Simulation summary

Ti5CN4 in R-3m; a learned potential, quasi-harmonic to first order, on a structure that the potential relaxed and DFT didn't; mean linear thermal expansivity at 300 K calculated with a machine-learned force field (MLFF): 6.6 ×10⁻⁶ K⁻¹; mean linear thermal expansion coefficient from 300 to 1000 K predicted by a machine-learning potential: 8.2 ×10⁻⁶ K⁻¹; average Grüneisen parameter at 300 K from a machine-learning potential: 1.82; MLIP-predicted isochoric thermal pressure coefficient at 300 K: 5.65 MPa/K; linear thermal expansion coefficient along the a axis at 300 K from a machine-learning potential: 6.6 ×10⁻⁶ K⁻¹; coefficient of thermal expansion in the b direction at 300 K calculated with a machine learning interatomic potential: 6.6 ×10⁻⁶ K⁻¹ [measured: TiC0.2N0.8 (alloy, Fm-3m): linear thermal expansion coefficient 9.28 10⁻⁶/K (298 to 1273 K, high-temperature powder XRD)]
orthorhombic La-Sn-Bi compound La2Sn3Bi3 in Pmmm; r2SCAN+rVV10, with independent particles; imaginary part of the film's refractive index at 193 nm: 2.26; film refractive index at 193 nm: 0.79
monoclinic silver zinc manganese oxide Ag2ZnMnO4 in P2/c; r2SCAN+U; elastic shear modulus: 40 GPa; Young's modulus: 109 GPa
monoclinic rubidium chromium uranium oxide RbCrUO6 in P21/c; r2SCAN+U; volume: 16 Å³/atom [measured: volume 16.04 Å³/atom (293 K, diffraction)]
tetragonal Pd-Cu-Be compound Pd2CuBe in P4/mmm; r2SCAN meta-GGA; E_form: -0.4 eV/atom
orthorhombic mercury beryllium sulfide HgBeS2 in Pna21; HSE06 hybrid DFT; theoretical E_gap: 2.6 eV
NbMoB3 in Cmcm; r2SCAN meta-GGA; E_form: -0.7 eV/atom
monoclinic AsO4TlZn in P21; r2SCAN meta-GGA; E_form: -1.4 eV/atom